DFT results

When Na2UF6 (P321) is calculated with r2SCAN-L, the largest spin moment on one atom is 1.967 μB.

When a (11-20) slab of InIr2O6 (P-31m, no. 162) (film thickness 5.1 Å) is calculated with HSE06 hybrid DFT, the largest spin moment on one atom is 0.661 μB.

We ran r2SCAN meta-GGA on CoCu2Ba2O2S2 (I4/mmm, no. 139) and found that its largest spin moment on one atom is 2.421 μB. Experimentally, CoCu2Ba2O2S2 (I4/mmm) has an ordered moment of 4.45 μB (for Co, powder neutron diffraction).

When a neutral As-site vacancy (V_As) in Ni4Zr3Sb2As2 (Fmm2, no. 42) (periodic cell with 33 atoms) is calculated with r2SCAN meta-GGA, the largest spin moment on one atom is 0.112 μB.

We ran AM05 on Mg16O4AsS11 (Cm, no. 8) and found that its largest spin moment on one atom is 0.327 μB.

When a (100) slab of MnMg3O4 (I4/mmm, no. 139) (film thickness 4.3 Å) is calculated with PBEsol+SOC (remark: not the ground state), the largest spin moment on one atom is 4.383 μB and the largest orbital moment on one atom, in size is 0.001 μB.

When RaCuB2O5 (C2) is calculated with r2SCAN+rVV10, the largest spin moment on one atom is 0.679 μB.

We ran HSE06 hybrid DFT on a (111) slab of ReTl2Cl6 (Fm-3m, no. 225) (film thickness 22.5 Å) (remark: not the ground state) and found that its largest spin moment on one atom is 2.097 μB.

We ran r2SCAN+SOC on Er substituting for Ir in fcc Ir (Fm-3m) (1 in 27) and found that its largest spin moment on one atom is 2.785 μB and its largest orbital moment on one atom, in size is 1.019 μB.

When CrCdTlCl6 (P312, no. 149) is calculated with optB88-vdW, the largest spin moment on one atom is 2.793 μB.

We ran r2SCAN meta-GGA on NiSc7Cl12 (R-3, no. 148) and found that its largest spin moment on one atom is 0.536 μB.

We ran HISS on a (010) slab of Al2FeLiO6 (C2/m, no. 12) (film thickness 4.2 Å) (remark: not the ground state) and found that its largest spin moment on one atom is 3.135 μB.

When melilite-type Pr2Be2GeO7 is calculated with DFT (PBEsol) (remark: not the ground state), the largest spin moment on one atom is 1.885 μB.

When a (11-20) slab of IrKF6 (R-3m, no. 166) (film thickness 11.4 Å) is calculated with r2SCAN+rVV10, the largest spin moment on one atom is 1.054 μB.

When neutral Mg on the Ge site (Mg_Ge) in Al2MgGeN4 (Pm, no. 6) (periodic cell with 32 atoms) is calculated with r2SCAN meta-GGA (remark: doubtful), the largest spin moment on one atom is 0.747 μB.

When a (001) slab of MnMgF4 (C2/c, no. 15) (film thickness 5.5 Å) is calculated with vdW-DF2, the largest spin moment on one atom is 4.561 μB.